DFT results

Pb1 Pt2 S3 Se3 (Cm) was studied in r2SCAN+rVV10, where its density of states N(E) averaged over approximately EF ± 0.2 eV equals 0.090 states/eV per atom.

Within r2SCAN, ordered Y₂Co₂In₀.₅Ga₀.₅ (C2) (ferromagnetically ordered) is found to have a density of states N(E) averaged over approximately EF ± 0.2 eV of 0.737 states/eV per atom, a near-EF spin polarization of -19.82 % and a largest atomic spin magnetic moment of 1.015 μ_B.

Pb1 Se2 Te1 Zn2 (Immm) was studied in r2SCAN, where its density of states N(E) averaged over approximately EF ± 0.2 eV equals 0.194 states/eV per atom.

Within r2SCAN, Ir7 Sb1 (Fm3̄m) is found to have a density of states N(E) averaged over approximately EF ± 0.2 eV of 0.756 states/eV per atom.

Within PBEsol, ordered Sn₀.₅Si₃.₅C (Cm) (under biaxial strain of -0.8% in the (001) plane) is found to have a density of states N(E) averaged over approximately EF ± 0.2 eV of 0.075 states/eV per atom, a strain energy Es of 1.525 meV per atom and a mean in-plane normal stress in the tension-positive convention of -1.772 GPa.

Within HSE03, As1 W1 (P4/nmm) is found to have a density of states N(E) averaged over approximately EF ± 0.2 eV of 0.387 states/eV per atom and an average vF of 7.622 10⁵ m/s.

D022 VPt₃ (I4/mmm) (uniaxially strained by -3% along [001]) was studied in r2SCAN, where its density of states N(E) averaged over approximately EF ± 0.2 eV equals 0.816 states/eV per atom, its average vF equals 3.622 10⁵ m/s, its near-EF spin polarization equals 48.08 %, its largest atomic spin magnetic moment equals 1.280 μ_B, its strain energy Es equals 10.77 meV per atom and its longitudinal stress in uniaxial tension (+) or compression (−) equals -7.300 GPa. Experimentally, unstrained VPt3 (phase not stated) has an ordered moment of 1 μB (for V, 1.7 K, atomically ordered).

Fe1 Nb8 (Fmmm) (under 2 GPa) was studied in r2SCAN, where its density of states N(E) averaged over approximately EF ± 0.2 eV equals 0.963 states/eV per atom.

Fe1 Mn1 Pd1 Rh1 (I4̄m2) (under 9 GPa) was studied in LDA, where its density of states N(E) averaged over approximately EF ± 0.2 eV equals 0.946 states/eV per atom, its average vF equals 2.683 10⁵ m/s and its largest atomic spin magnetic moment equals 2.756 μ_B.

Al3Ga (Pm-3m) was studied in HSE06 (remark: doubtful), where its density of states N(E) averaged over approximately EF ± 0.2 eV equals 0.339 states/eV per atom.

S2 Sc3 (R3̄m) (biaxially strained by -4.5% in the (101̄0) plane, cell otherwise fixed) was studied in MGGAC, where its density of states N(E) averaged over approximately EF ± 0.2 eV equals 0.740 states/eV per atom.

Cr1 P1 Pd5 (P4/mmm) was studied in r2SCAN, where its density of states N(E) averaged over approximately EF ± 0.2 eV equals 0.607 states/eV per atom, its near-EF spin polarization equals 73.26 % and its largest atomic spin magnetic moment equals 3.262 μ_B.

Fe2 O5 Sr1 Y1 (P4/mmm) was studied in OFR2, where its density of states N(E) averaged over approximately EF ± 0.2 eV equals 0.420 states/eV per atom, its near-EF spin polarization equals -54.89 % and its largest atomic spin magnetic moment equals 3.325 μ_B.

Within r2SCAN, Bi2 Eu2 O1 Yb2 (I4/mmm) (under biaxial strain of +3% in the (001) plane) (remark: doubtful: the average over energy may be far from the value at the Fermi level itself, and can even change the other way) is found to have a density of states N(E) averaged over approximately EF ± 0.2 eV of 0.768 states/eV per atom.

Within vdW-DF, Pt1 S6 V2 (C2/m) is found to have a density of states N(E) averaged over approximately EF ± 0.2 eV of 0.180 states/eV per atom.

Within HLE17, Hf2NbSi2Ge (Cmmm) (remark: doubtful) is found to have a density of states N(E) averaged over approximately EF ± 0.2 eV of 0.513 states/eV per atom.

Within r2SCAN+SOC, Cr3 Pd1 (Pm3̄n) is found to have a density of states N(E) averaged over approximately EF ± 0.2 eV of 1.339 states/eV per atom.

Ti2InN (P63/mmc) (+1.5% biaxial strain in the (0001) plane) was studied in LDA, where its density of states N(E) averaged over approximately EF ± 0.2 eV equals 0.626 states/eV per atom.

Ag1 In8 (I4/mmm) (under 4 GPa) was studied in PBEsol, where its density of states N(E) averaged over approximately EF ± 0.2 eV equals 0.405 states/eV per atom.

O4 Ta1 Ti1 (I4̄m2) (under biaxial strain of +1.6% in the (001) plane) was studied in LDA, where its density of states N(E) averaged over approximately EF ± 0.2 eV equals 0.754 states/eV per atom, its near-EF spin polarization equals 77.88 % and its largest atomic spin magnetic moment equals 0.513 μ_B.

ordered Hf₀.₅Zr₀.₂₅Ti₀.₂₅N (C2/m) (uniaxially strained by -2% along [100]) was studied in PBEsol, where its density of states N(E) averaged over approximately EF ± 0.2 eV equals 0.357 states/eV per atom, its strain energy Es equals 5.244 meV per atom and its longitudinal stress in uniaxial tension (+) or compression (−) equals -7.185 GPa.

Nb3Si2 (P4/mbm) was studied in MS1, where its density of states N(E) averaged over approximately EF ± 0.2 eV equals 0.638 states/eV per atom.

PdCuAsO (P4/nmm) (-0.75% biaxial strain in the (001) plane) was studied in PBEsol, where its density of states N(E) averaged over approximately EF ± 0.2 eV equals 0.516 states/eV per atom, its strain energy Es equals 1.341 meV per atom and its mean in-plane normal stress in the tension-positive convention equals -1.480 GPa.

Within r2SCAN+rVV10, InB3N3Sb (P3m1) is found to have a density of states N(E) averaged over approximately EF ± 0.2 eV of 0.089 states/eV per atom.

Fe3Ge (Pm-3m) (+2% uniaxial strain along [001]) was studied in PBEsol, where its density of states N(E) averaged over approximately EF ± 0.2 eV equals 0.778 states/eV per atom, its average vF equals 2.363 10⁵ m/s, its near-EF spin polarization equals -65.52 %, its largest atomic spin magnetic moment equals 2.148 μ_B, its magnetocrystalline anisotropy per atom (positive favours an easy axis over an easy plane) equals 0.043 meV per atom and its Ku equals 0.599 MJ/m³. Experimentally, unstrained Fe3Ge (Pm-3m) has an ordered moment of 2.2 μB (for Fe, by magnetisation measurements).

Within HSE06, Ag1 Co4 Ni1 (P6̄m2) is found to have a density of states N(E) averaged over approximately EF ± 0.2 eV of 0.249 states/eV per atom, a near-EF spin polarization of -14.40 % and a largest atomic spin magnetic moment of 2.276 μ_B.

Within r2SCAN, CoSn2 (I4/mcm) is found to have a density of states N(E) averaged over approximately EF ± 0.2 eV of 0.452 states/eV per atom.

Co2 Fe1 Rh1 (Pmm2) was studied in PBEsol (remark: not the ground state), where its density of states N(E) averaged over approximately EF ± 0.2 eV equals 1.438 states/eV per atom, its average vF equals 2.198 10⁵ m/s, its near-EF spin polarization equals -0.09 %, its largest atomic spin magnetic moment equals 2.482 μ_B and its energy relative to the I4̄m2 phase equals 3.69 meV per atom.

Co3Pt (I4/mmm) (-4.5% uniaxial strain along [001], other dimensions held) was studied in PBEsol, where its density of states N(E) averaged over approximately EF ± 0.2 eV equals 1.132 states/eV per atom, its near-EF spin polarization equals -55.01 %, its largest atomic spin magnetic moment equals 1.692 μ_B, its magnetocrystalline anisotropy per atom (positive favours an easy axis over an easy plane) equals 0.108 meV per atom, its Ku equals 1.552 MJ/m³ and its local orbital moment on the most magnetic species equals 0.057 μ_B. In experiments on unstrained Co3Pt (phase not stated), the magnetic anisotropy constant is 2 MJ/m³ (chemically ordered).

Within HISS, Ag1 Co1 (P2₁/m) (remark: doubtful: it relaxed to a cell whose proportions differ from the given one's by over 8%) is found to have a density of states N(E) averaged over approximately EF ± 0.2 eV of 0.273 states/eV per atom, a near-EF spin polarization of -10.44 % and a largest atomic spin magnetic moment of 2.010 μ_B.

Zr2TiRh3 (Immm) was studied in BEEF-vdW, where its density of states N(E) averaged over approximately EF ± 0.2 eV equals 0.512 states/eV per atom.

Within WC, Ir1 Si2 (Fm3̄m) is found to have a density of states N(E) averaged over approximately EF ± 0.2 eV of 0.326 states/eV per atom, an average vF of 8.200 10⁵ m/s, a Voigt–Reuss–Hill shear modulus of 24.07 GPa, an aggregate Young's modulus Y (VRH) of 69.30 GPa, a c11 of 208.9 GPa and a c12 of 181.7 GPa.